Computed values

[PET-MAD-S 1.6 (machine-learned potential)] Cu2ZnSnS4 [I-42m]: bulk elastic modulus = 73 GPa; vs expt.: Cu2ZnSnS4 (ordered kesterite, I-4): bulk modulus = 74 GPa (300 K, high-pressure powder XRD)
[GGA-PBEsol] WMoIrAg [No. 25], (010) slab, 6.7 Å thick layer: specific surface energy = 2.4 J/m^2